First-principles data

* Sc3AlN4 (space group C2/m): HSE theoretical minimum direct band gap 2.398 eV
* spinel Hf₃N₄: r2SCAN+rVV10+SOC theoretical minimum direct band gap 1.407 eV; vs measured: Hf3N4 (I-43d): band gap 1.8 eV (at an unstated temperature, by x-ray absorption and emission)
* Ba₂PtH₄ (space group I4/mmm): r²SCAN theoretical minimum direct band gap 2.137 eV
* ZnTe, under biaxial strain of +0.75% in the (111) plane: DSH theoretical minimum direct band gap 2.348 eV; vs measured: unstrained ZnTe (F-43m): band gap 2.26 eV (bulk)
* Sn₃SeTe₂ (space group C2/c), with the lattice vectors of Pb₃SeTe₂: HSE theoretical minimum direct band gap 0.304 eV
* h-BN: DD-RSH-CAM theoretical minimum direct band gap 7.085 eV; vs measured: BN (hexagonal (layered), P63/mmc): smallest direct gap 6.42 eV (film, 300 K, photocurrent excitation spectroscopy)
* half-Heusler LaPdBi: MS-B86bl theoretical minimum direct band gap 0.408 eV
* α-SrSiO₃, under biaxial strain of -1.6% in the (100) plane: r2SCAN50 theoretical minimum direct band gap 9.781 eV
* BaO (space group P6₃/m): LAK theoretical minimum direct band gap 1.315 eV; vs measured: BaO (NaCl type, Fm-3m): smallest direct gap 3.98 eV (single crystal, 2 K, direct gap at X point)
* RbYSe₂ (space group R3m), with the lattice vectors of KYSe₂: SCAN0 theoretical minimum direct band gap 4.746 eV
* ordered In₀.₂₅Al₀.₇₅Sb (space group Pmm2): r²SCAN theoretical minimum direct band gap 1.416 eV
* Na₂HgSe₂ (space group I4/mmm), under biaxial strain of +1.6% in the (001) plane: GW (G0W0@r2SCAN) theoretical minimum direct band gap 3.234 eV
* Sr₃Ca₃SnS₈ (space group R3̄m), uniaxially strained by +3% along [112̄0], zero transverse strain: DFT-LDA theoretical minimum direct band gap 0.967 eV
* sphalerite (ZnS): HSE theoretical minimum direct band gap 3.317 eV; vs measured: band gap 3.6 eV (sphalerite, at Γ)
* CaBi₂O₆ (space group P3̄1m): SCAN0 theoretical minimum direct band gap 3.730 eV
* LiGaSiSe₄ (space group I4̄): HSE theoretical minimum direct band gap 3.755 eV